Simulation summary

MgCd2Se2S (Cmc21), (100) surface by r2SCAN+rVV10 -> ionization potential (IP) 6.5 eV
tetragonal Ba₂HfO₄ (I4/mmm) by PBEsol ΔSCF, scaled to measurement -> estimated energy of the first Ce³⁺ 4f–5d absorption band 3.66 eV